Calculated properties

Within MACE-MPA-0 (machine-learned potential), Pb3GeSn2 [Imm2] is found to have a volume per atom of 37 Å³ per atom.

Measurements on InOF (Fddd) find a volume of 12.48 Å³/atom (diffraction). InOF [Fddd] was studied in r2SCAN+rVV10, where its volume per atom equals 13 Å³ per atom.